First-principles data

- ordered InGa0.5Al1.5PN2 in P1, +3.6% biaxial (001) strain at constant perpendicular cell length: DFT (PBE) strain-induced change in total energy 32.11 meV atom⁻¹, mean biaxial stress (tension positive) 8.832 GPa
- Hf3S5Se, 2D sheet: HSE06 hybrid DFT computed minimum direct band gap 2.585 eV
- ordered Hf0.5Zr0.25Ti0.25N in C2/m: DFT (PBEsol) DOS within ~0.2 eV of EF 0.356 states/eV per atom
- SrHfNi2Sb2 in R3m, uniaxial [1-100] strain of -2%: SevenNet-0 (machine-learned potential) volume per atom 23 A^3/atom
- HInO2 in Pmn2_1: DFT (PBE) (remark: doubtful) hole effective mass (harmonic mean over directions) 1.818 m₀
- high quartz (silicon(IV) oxide), uniaxial [1-100] strain of +4.5%: r2SCAN meta-GGA (remark: doubtful) hole effective mass (harmonic mean over directions) 2.614 m₀, strain-induced change in total energy 11.72 meV atom⁻¹
- ordered K0.5Li0.5HS in P-4m2, under an applied pressure of 8 GPa: PET-OMAD-S (machine-learned potential) lowest optical phonon frequency at Γ (imaginary shown as negative) -491.1 cm^-1
- InB7P8 in Pmm2, at 6 GPa: GFN1-xTB (tight binding) (remark: doubtful: it relaxed to a cell whose proportions differ from the given one's by over 8%) DOS within ~0.4 eV of EF 0.121 states/eV per atom
- Ga2NCl in P-6m2: HSE03 computed Eg 0.6 eV
- ordered In0.5Al0.5As0.5Sb0.5 in Pmm2: MACE-MPA-0 (machine-learned potential) polycrystalline shear modulus in the Voigt-Reuss-Hill approximation 22.67 GPa, Young's modulus E in the Hill approximation 59.35 GPa
- ordered PtGe0.25Si0.75 in Pm, uniaxial [010] strain of +1%: DFT (PBEsol) DOS within ~0.2 eV of EF 0.231 states/eV per atom, strain-induced change in total energy 0.601 meV atom⁻¹, σ_uniaxial (tensile > 0) 1.232 GPa
- Sb3AsSe3 in R3m, uniaxial [1-100] strain of +2.4%: PBE+D3 (remark: doubtful) hole effective mass (harmonic mean over directions) 0.759 m₀
- BaPbZr2O6 in Pmm2, (001)-plane biaxial strain: +1.5%: SevenNet-0 (machine-learned potential) volume per atom 16 A^3/atom
- ordered Hf2.5Zr2.5Pt3 in Amm2, (001)-plane biaxial strain: +1.5%: r2SCAN meta-GGA DOS within ~0.4 eV of EF 0.848 states/eV per atom, strain-induced change in total energy 7.020 meV atom⁻¹, mean biaxial stress (tension positive) 3.650 GPa
- W2MoS9 in Cmmm, at 1 GPa: r2SCAN meta-GGA maximum distance from Mo to its first-shell neighbors 2.339 Å, dilatation ΔV/V -1.290 %
- C36 TiCo2 in P6_3/mmc, uniaxial [0001] strain of +1%: DFT (PBEsol) lattice parameter a 4.629 Å, c 15.26 Å, ρ 7.774 g/cm³, mean NN distance 2.436 Å, smallest first-neighbour distance of titanium 2.702 Å, maximum distance from Ti to its first-shell neighbors 2.866 Å; vs observed: unstrained TiCo2 (C36, P63/mmc): a = 4.73, c = 15.42 Å (Co-rich)
- phenacite-type trigermanium tetranitride: BLYP (remark: doubtful) hole effective mass (harmonic mean over directions) 7.779 m₀
- Ag2In in P63/mmc: DFT-LDA DOS within ~0.2 eV of EF 0.265 states/eV per atom
- ordered Mg0.5Cd0.5In2Se4 in F-43m: PET-OMAD-S (machine-learned potential) ΔEf -0.6 eV/atom
- Al2NP in R3m: PET-MAD-S 1.6 (machine-learned potential) ΔEf -0.8 eV/atom
- wurtzite magnesium monosulfide in P6_3mc: GW (G₀W₀@PBE) computed Eg 5.1 eV
- BNT in P4mm: DFT-LDA C11 273.8 GPa, C12 85.31 GPa, C13 90.66 GPa, C33 106.4 GPa, C44 9.46 GPa
- ordered Ga0.2Al0.8As in R3m, (11-20)-plane biaxial strain: -1%: DFT (PBEsol) computed Eg 1.2 eV
- GaAlO3 in Pm-3m: DFT (PBEsol) ΔEf -1.7 eV/atom
- MgMnZnN3 in Cc: DFT (PBE) magnetic moment 0.3 Bohr magnetons per atom
- La2RhZn in P4/mmm: SCAN DOS within ~0.2 eV of EF 0.728 states/eV per atom, average Fermi velocity 4.536 10⁵ m/s
- Cu2PbO2 in C2/c, -0.75% biaxial strain in the (010) plane: HSE06 hybrid DFT computed Eg 1.6 eV; vs observed: unstrained Cu2PbO2 (C2/c): band gap = 1.7 eV (powder, optical measurement)
- ordered SrHf0.5Ti0.5O3 in Fm-3m, (001)-plane biaxial strain: +2.4%: DFT (PBEsol) electron effective mass m* 0.64 m₀
- ordered Cd0.5Zn0.5F2, 2D sheet, +2.4% uniaxial strain along the shortest lattice vector: PW91 (remark: doubtful) hole effective mass (harmonic mean over directions) 3.053 m₀
- ordered Ga0.75Al0.25P0.75As0.25 in R3m, -4.5% biaxial (11-20) strain at constant perpendicular cell length: DFT (PBEsol) computed minimum direct band gap 1.275 eV
- ordered Ga0.5Al0.5P in P-4m2, (001)-plane biaxial strain: +1%: GFN1-xTB (tight binding) strain-induced change in total energy 1.395 meV atom⁻¹, mean biaxial stress (tension positive) 1.007 GPa
- ordered ZrSe0.5Te1.5 in P3m1, uniaxial [1-100] strain of +1.2%: DFT-LDA DOS within ~0.4 eV of EF 0.430 states/eV per atom